crystal & space group & system & method & remark & result & experiment \\
\hline
wurtzite-derived orthorhombic zinc tin nitride & Pna2$_{1}$, no. 33 & Ge incorporated on the N sublattice & r2SCAN, against HSE06's band edges & - & E$_{C}$ − E$_{D}$ 0.37 eV; deepest defect level measured from the nearest band edge 0.52 eV & - \\
Mo1 Si1 U1 & Pnma, no. 62 & - & r2SCAN & - & V/N 18 Å³/atom & - \\
Mo16Ni31Rh & Fmm2 & - & r2SCAN & - & mass per unit volume 9.89 g/cm³; energy relative to the most stable decomposition products 9 meV/atom; cohesive energy of the solid 5.04 eV per atom; N(E$_{F}$) 0.70 per eV per atom & - \\
La5 Ru1 Te4(0 0 1) surface & I4/m, no. 87 & - & r2SCAN & - & work function φ 3.1 eV & - \\
bismuth oxytelluride & I4/mmm, no. 139 & interstitial C & a hydrogen-like model (on r2SCAN's band mass) & a hydrogen-like estimate & E$_{C}$ − E$_{D}$ 0.00 eV; deepest defect level measured from the nearest band edge 0.00 eV & - \\
Bi4 Mg1 Ni2 & Cmcm, no. 63 & - & r2SCAN+rVV10 & - & average energy of a set of vacancies 1.02 eV & - \\
Cd1 La2 Pd3 & Pmc2$_{1}$, no. 26 & - & r2SCAN & - & computed band gap E$_{g}$ 0.0 eV & - \\
Co4 Fe3 Ga1(1 0 0) surface & P4/mmm, no. 123 & - & r2SCAN & on the FeCo side of (100), next to Co and Fe & dissociation barrier of adsorbed H$_{2}$O (r2SCAN) 0.49 eV; transition-state energy E$_{TS}$ for dissociative adsorption of H$_{2}$O (r²SCAN) -0.01 eV; H$_{2}$O dissociated-state energy with the fragments next to each other (r2SCAN meta-GGA) -1.56 eV & - \\
wurtzite AlN & P63mc & neutral N vacancy & r2SCAN with the RPA's correction & - & formation energy of a neutral N vacancy including the random phase approximation correction 6.69 eV & - \\
N8 Si5 Sr2 & Pmn2$_{1}$, no. 31 & - & HSE06 & - & electron Fermi-surface complexity factor calculated with the HSE06 hybrid functional 1.1; m$_{e}$* (HSE06, lightest direction) 0.56 m_e; largest principal electron effective mass (HSE06) 1.56 m_e; minimum same-k energy spacing from the lowest conduction band to the next near the conduction band minimum in HSE06 0.03 eV; assured electron complexity factor (HSE06) 0.9; assured DOS mass m$_{d}$* for electrons from HSE06 0.66 m_e & - \\
Nb1 O4 Ru1(0 1 0) surface & Cmmm, no. 65 & - & r2SCAN+rVV10 & - & work function φ 4.8 eV & - \\
O5 Ti1 W1 & C2/c, no. 15 & - & HSE06 & - & net magnetization 0.0 μB/atom & - \\
orthorhombic silicon disulfide & - & - & r2SCAN & - & formation energy from the elements -0.8 eV per atom & formation enthalpy = -250.6 kJ/mol (298 K) \\
Au2 O4 Sr1 & I4$_{1}$/a, no. 88 & face: (0 0 1) & r2SCAN+U, with faces that a learned potential relaxed and DFT didn't & - & 5 nm particle formation energy from slabs optimized with a machine learning potential rather than DFT -1.144 eV per atom & - \\
Ge1 Mn1 Na1 & P4/nmm, no. 129 & - & r2SCAN & - & maximum local moment m$_{max}$ 3.92 Bohr magnetons; spontaneous magnetization 0.70 T; spin polarization ratio at the Fermi energy (absolute value) 21 %; energy of the lowest non-ferromagnetic order relative to the ferromagnetic state 19 meV per magnetic atom & - \\
La3BiS6 & P21/m & - & the study of doping limits (r2SCAN, against HSE06's band edges) & - & lowest Fermi level attainable by p-type doping, referenced to the VBM 0.68 eV; n-type doping limit below the conduction band minimum 0.106 eV & - \\
full-Heusler Co$_{2}$TiGe & - & - & r2SCAN, from the Fermi surface & - & directionally averaged Drude plasma energy 2.95 eV & - \\
Mg2Pd2Ga & Immm & - & r2SCAN & - & net magnetization 0.0 μB/atom & - \\
Al1 F6 Li1 Mg1 & P321, no. 150 & - & r2SCAN & - & V/N 10 Å³/atom & - \\
O7 Ti2 Zn3 & Cmc2$_{1}$, no. 36 & - & r2SCAN & - & bulk modulus 171 GPa & - \\
N6 Ta5 & P6$_{3}$/mcm, no. 193 & - & PBEsol & - & bulk modulus 313 GPa & bulk modulus = 287 GPa (powder, synchrotron XRD in a diamond anvil cell to 41 GPa) \\
O4 Ti2 V1 & Fdd2, no. 43 & - & r2SCAN+U & - & shear modulus 86 GPa; Young modulus 221 GPa & - \\
Fe5Al4Si & P4/mmm & (105) surface & learned potential, on a structure that it relaxed and DFT didn't & - & ΔE_C* (MLFF energy and relaxation, not DFT-relaxed) 2.38 eV; ΔE_O* (MLFF energy and relaxation, not DFT-relaxed) -0.98 eV; ΔΔE_ads(C − O) with both relaxation and energies from a machine-learning interatomic potential and no DFT relaxation 3.36 eV & - \\
B3 La2 Li3 O9(1 0 0) surface & P2$_{1}$/c, no. 14 & - & r2SCAN & - & surface formation energy 0.8 J m⁻² & - \\